[DD-r2SCANH with spin-orbit coupling] BaCu2SnS4 (P3121): calculated bandgap energy = 1.60 eV; vs measured: band gap 1.96 eV (powder, 295 K, diffuse reflectance)
[DFT-HSE06] ordered TlI0.5Br0.5 (Fm-3m): calculated smallest direct band-gap energy Eg,dir = 2.35 eV